| formula | space group | theory | average volume per atom [Å^3/atom] | expt. |
|---|---|---|---|---|
| Sc2AlBi3 | P-6m2 | r2SCAN+rVV10 | 27.2 | - |
| KLaTi2O6 | Amm2 | SevenNet-l3i5 (machine-learned potential) | 12.3 | - |
| TiO2 | Fd-3m | SevenNet-l3i5 (machine-learned potential) | 24.8 | TiO2 (P42/mnm): volume = 10.39 Å³/atom (300 K, diffraction) |
| ZrBeSi | P63/mmc | LDA | 14.0 | - |